DFT results

Q: What does DFT (PBEsol) give for BaMg2AgGe (space group I4mm)?
A: The cell volume per atom is 24.8 Å^3/atom.

Task: estimate the DFT (PBEsol) result for Ag2CdGeTe4 (space group I-4).
Answer: cell volume per atom 31.2 Å^3/atom

Task: estimate the r2SCAN meta-GGA result for InScN2 (space group Pmmn) (-1% [001] uniaxial strain).
Answer: cell volume per atom 12.0 Å^3/atom

Q: What does r2SCAN meta-GGA give for AlN (space group Fm-3m)?
A: The cell volume per atom is 8.2 Å^3/atom.
Experimentally, AlN (P63mc) has a volume of 10.43 Å³/atom (diffraction).

Q: What does Stillinger-Weber (force field) give for ZnHg2Se3 (space group Cm)?
A: The cell volume per atom is 26.2 Å^3/atom.

Task: estimate the MACE-MPA-0 (machine-learned potential) result for Zn3CdSSe3 (space group P3m1).
Answer: cell volume per atom 24.3 Å^3/atom

Q: What does r2SCAN-L give for Ag2Y2Te (space group Amm2)?
A: The cell volume per atom is 26.5 Å^3/atom.

Q: What does DFT-LDA give for TaB2 (space group Pmmn)?
A: The cell volume per atom is 10.1 Å^3/atom.
In experiments on TaB2 (P6/mmm), the volume is 8.93 Å³/atom (diffraction).

Q: What does GFN1-xTB (tight binding) give for AlIn5P4As2 (space group P3m1) ((0001) plane strained biaxially by +1.6%)?
A: The cell volume per atom is 26.4 Å^3/atom.

Q: What does DFT (PBEsol) give for Cu4Ru (space group I4/mmm)?
A: The cell volume per atom is 11.8 Å^3/atom.

Task: estimate the HSE06 hybrid DFT result for AgTiF6 (space group P-1) ((001) plane strained biaxially by +1%).
Answer: cell volume per atom 15.9 Å^3/atom
Measurements on unstrained AgTiF6 (P-1) find a volume of 14.10 Å³/atom (diffraction).

Task: estimate the r2SCAN+SOC result for SnIn2HgI4 (space group C2/m).
Answer: cell volume per atom 38.1 Å^3/atom

Task: estimate the DFT (PBEsol) result for NbHf3CN3 (space group Pm-3m).
Answer: cell volume per atom 11.3 Å^3/atom

Q: What does HSE06 hybrid DFT give for ZrBiCuS4 (space group Imma) (under 2 GPa pressure)?
A: The cell volume per atom is 21.9 Å^3/atom.

Q: What does revPBE0 give for RhHfLiGe (space group F-43m)?
A: The cell volume per atom is 14.8 Å^3/atom.

Q: What does r2SCAN meta-GGA give for TiGeSi (space group C2/c)?
A: The cell volume per atom is 14.9 Å^3/atom.

Q: What does DFT (PBEsol) give for KCsSb2SSe3 (space group P1) ((001) plane strained biaxially by -1.5%)?
A: The cell volume per atom is 34.6 Å^3/atom.

Q: What does MACE-MPA-0 (machine-learned potential) give for Sc2SSe2 (space group Immm) (at 2 GPa)?
A: The cell volume per atom is 22.5 Å^3/atom.

Task: estimate the MACE-MPA-0 (machine-learned potential) result for Ti5Ni3 (space group P4/mmm).
Answer: cell volume per atom 14.5 Å^3/atom

Task: estimate the AM05 result for Hf2CSb (space group P6_3/mmc).
Answer: cell volume per atom 16.8 Å^3/atom

Task: estimate the HSE06+D3(BJ) result for BiAsSe (space group C2/m) (under 2 GPa pressure).
Answer: cell volume per atom 25.0 Å^3/atom

Task: estimate the LDA+U result for CsMgInBr2Cl4 (space group C2).
Answer: cell volume per atom 31.2 Å^3/atom

Task: estimate the Stillinger-Weber (force field) result for Hg2Cd4STe5 (space group P3m1).
Answer: cell volume per atom 32.2 Å^3/atom

Task: estimate the r2SCAN+D3(BJ) result for Sn2HfS6 (space group R-3) (under 2 GPa pressure).
Answer: cell volume per atom 21.8 Å^3/atom